DFT results

Formula  Space group  Theory  Remark  Result  observed
Bi3Ru5CoMn3  Imm2, No. 44  MACE-MPA-0 (machine-learned potential)  -  vt (polycrystal) 2.381 km/s; Debye characteristic temperature from elastic data 317.0 K  -
CsRb5Cl2Br4  C2/m  LDA  doubtful: it includes the strain energy of another functional's geometry  energy of mixing ΔE_mix (reference states: Cs3ClBr2 and Rb3ClBr2, both in space group Immm) 2.299 meV per atom  -
InCuNi2  P4/mmm, No. 123  SevenNet-l3i5 (machine-learned potential)  -  compression modulus 145 GPa  -
ordered Ga0.5Al0.5P  C2/m, No. 12  r²SCAN  doubtful  one-third of the trace of the high-frequency dielectric tensor 10.30; polarization-averaged long-wavelength refractive index 3.209  -
Zn2Au2YMg  P-3m1, No. 164  HSE12s  -  mean atomic volume 19 Å^3/atom  -
FeTi4  I4/m, No. 87  EAM (force field)  -  lowest optical-branch frequency at the BZ center (negative for an imaginary mode) 140.1 1/cm  -
rutile TaO2  P4_2/mnm, No. 136  PET-OMat-S (machine-learned potential)  -  mean atomic volume 12 Å^3/atom  TaO2 (I41/a): volume 11.31 Å³/atom (diffraction)
GaInZrY  F-43m, No. 216  r²SCAN  -  mean atomic volume 23 Å^3/atom  -